How well do first-principles methods describe C4H12O10Sr (P-1)?

Volume
- calculated, r²SCAN+rVV10: 9.03 Å³/atom
- measured: 9.45 Å³/atom (298 K, diffraction)